Calculated properties

crystal & symmetry & case & functional & remark & result & experiment \\
\hline
RbGeH$_{3}$ & P2$_{1}$/m & - & N12 & - & hole mass (harmonic mean over directions) 1.048 m_e; shear modulus (Hill average) 7.01 GPa; Young's modulus (Hill average) 16.86 GPa; highest zone-centre vibration of the computed cell 1790 cm⁻¹; Poisson's ratio (Hill average) 0.203; longitudinal speed of sound in a polycrystal 2.583 km/s & - \\
Fe2P-type BaCl$_{2}$ & - & - & DFT-HSE06 & - & calculated band gap 5.80 eV & - \\
A15 V$_{3}$Pt & Pm-3n & ε_[110] = +0.75%, uniaxial & CHGNet 0.3.0 (machine-learned potential) & - & energy relative to the unstrained cell -0.031 meV/atom; uniaxial stress, positive in tension 0.132 GPa & - \\
tetragonal BiOI & P4/nmm & - & HSE06+D3(BJ) & doubtful: it includes the strain energy of another functional's geometry & energy of formation -1.18 eV per atom & - \\
Ba$_{2}$STe & R-3m & - & DFT-r2SCAN & - & volume 38.2 Å³ per atom & - \\
BaSrPCl & R3m & - & DFT-PBEsol & - & volume 31.4 Å³ per atom & - \\
CaAgZnSi$_{2}$ & I-4m2 & +3% (001) biaxial strain & DFT-r2SCAN & - & lowest optical phonon at the zone centre (negative if imaginary) 71.15 cm⁻¹ & - \\
Mg3BN3 & P63/mmc & +0.75% biaxial strain in the (0001) plane & rVV10 & - & volume 12.8 Å³ per atom & unstrained Mg3BN3 (P63/mmc): volume 12.46 Å³/atom (diffraction) \\
AuPd & Pmmn & - & DFT (LDA) & - & volume 15.3 Å³ per atom & - \\
Ni$_{2}$SiO$_{4}$ & Fd-3m & -0.8% (110) biaxial strain & rigid-ion Morse (force field) & without LO-TO splitting & top optical phonon 903 cm⁻¹ & unstrained Ni2SiO4 (Fd-3m): highest zone-centre phonon 848 cm⁻¹ (Raman) \\
IrAsS & Pca2$_{1}$ & - & DFT-r2SCAN & - & lowest optical phonon at the zone centre (negative if imaginary) 128.6 cm⁻¹; mean lattice thermal conductivity at 300 K 34.55 W/(m K); mean lattice thermal conductivity at 300 K with a single isotope of each element 34.95 W/(m K) & - \\
TiAlSe & P4/nmm & - & DFT-HSE06 & - & energy of formation -0.70 eV per atom & - \\
SrPtGe$_{3}$ & I4mm & ε_[001] = +3.6%, uniaxial & DFT-r2SCAN & - & mean transverse strain -1.232 % & - \\
monoclinic ordered In₀.₂₅Ga₀.₂₅Al₀.₅Sb₀.₂₅As₀.₇₅ & Cm & - & DFT-PBEsol & doubtful: the gap is so narrow that the bands may be inverted & mean electron mass 0.04 electron masses & - \\
Y3AuAl3Ge2 & P-62m & - & DFT-PBEsol & - & bulk modulus 91 GPa & - \\
CdZrGeO5 & C2/c & - & DFT (LDA) & doubtful: it includes the strain energy of another functional's geometry & energy of formation -2.43 eV per atom & - \\
Ti$_{2}$PdNiZn$_{2}$In$_{2}$ & P-4m2 & - & PET-OMat-S (machine-learned potential) & - & energy of formation -0.26 eV per atom & - \\
MoPtS2Se2 & P-6m2 & - & r2SCAN+D3(BJ) & - & lowest optical phonon at the zone centre (negative if imaginary) -54.97 cm⁻¹ & - \\
NiSi$_{2}$P$_{3}$ & Imm2 & ε_[100] = +3%, uniaxial & PBEsol+DMFT & - & calculated band gap 0.00 eV & - \\
Ba2PCl & R-3m & - & DFT-PBEsol & - & lowest optical phonon at the zone centre (negative if imaginary) 74.76 cm⁻¹ & - \\
Ta$_{3}$W & Pm-3n & - & HSEsol+SOC & - & density of states within about 0.2 eV of the Fermi level 0.930 states/eV per atom & - \\
Al$_{4}$NP$_{3}$ & P3m1 & - & DFT-PBEsol & - & transverse speed of sound in a polycrystal 4.154 km/s; elastic Debye temperature 530.0 K & - \\
Nb$_{7}$Mo & I4/mmm & - & GFN1-xTB (tight binding) & - & lowest optical phonon at the zone centre (negative if imaginary) 95.57 cm⁻¹ & - \\
Cr$_{2}$MoFe & R-3m & - & DFT (LDA) & - & density of states within about 0.4 eV of the Fermi level 1.356 states/eV per atom; largest spin moment on one atom 1.591 μB & - \\
Ti$_{3}$Sn & Pm-3n & - & DFT-PBEsol & - & energy of formation -0.35 eV per atom & - \\
Ni$_{2}$AuGa & Fm-3m & - & DFT-r2SCAN & - & volume 13.0 Å³ per atom & - \\
MgZrRu$_{4}$ & F-43m & +3% (001) biaxial strain & DFT-HSE06 & without LO-TO splitting & top optical phonon 298 cm⁻¹ & - \\
TlGaF6 & R-3 & - & DFT-r2SCAN & without LO-TO splitting & top optical phonon 595 cm⁻¹ & - \\
Hf$_{2}$TiSe$_{3}$Te$_{3}$ & P3m1 & at p = 1 GPa & HSE06+D3(BJ) & - & volume 24.2 Å³ per atom & - \\
monoclinic AgSeO₃ & P2₁/m, no. 11 & - & MACE-MPA-0 (machine-learned potential) & - & energy of formation -0.55 eV per atom & - \\
V$_{2}$Rh$_{3}$ & Immm & - & PBEsol+DMFT & - & largest lasting moment of a d shell in the paramagnet 0.334 μB; largest instantaneous moment of a d shell 1.887 μB; mass enhancement of the quasiparticles 1.302 & - \\
Pb$_{5}$C$_{3}$Ge$_{2}$ & I-4m2 & - & DFT-PBEsol & - & lowest optical phonon at the zone centre (negative if imaginary) 16.73 cm⁻¹ & - \\